Calculated properties

Within r²SCAN+D3(BJ), C18H10Te4 [P-1, #2] (pressurized to 4.5 GPa) is found to have a cell volume per atom of 10.7 A^3/atom.
Within DFT-HSE06, FrLi3S2 [P-3m1] is found to have a cell volume per atom of 34.0 A^3/atom.
Within GFN1-xTB (tight binding), Ti6C5S [C2/m, #12] (pressurized to 3 GPa) is found to have a cell volume per atom of 10.6 A^3/atom.
Hg4Ag3 [I4/mmm, #139] was studied in DFT-PBEsol, where its cell volume per atom equals 19.3 A^3/atom.
Sr4CuAg3Zn2 [Cm, #8] (ε_biax = +1% in the (001) plane) was studied in DFT-HSE06, where its cell volume per atom equals 28.1 A^3/atom.
Within DFT-PBEsol, Hf4VCN4 [I4mm, #107] is found to have a cell volume per atom of 11.1 A^3/atom.
TaMnIrRh [I-4m2] was studied in DFT-PBEsol, where its cell volume per atom equals 14.2 A^3/atom.
Bi2O2Se [I4/mmm] (-0.75% uniaxial strain along [100]) was studied in LAK, where its cell volume per atom equals 19.5 A^3/atom. In the lab, unstrained Bi2O2Se (I4/mmm) shows a volume of 18.49 Å³/atom (diffraction).
Fe2Co5Ni [I4/mmm, #139] was studied in EAM (force field), where its cell volume per atom equals 11.2 A^3/atom.
Within DFT-HSE06, Mg3PN3 [P63/mmc] is found to have a cell volume per atom of 12.9 A^3/atom.
Cs2Te5 [C2/m, #12] was studied in DFT-r2SCAN, where its cell volume per atom equals 43.7 A^3/atom.
Within PET-MAD-S 1.6 (machine-learned potential), CaWS4 [P2/c, #13] is found to have a cell volume per atom of 22.1 A^3/atom.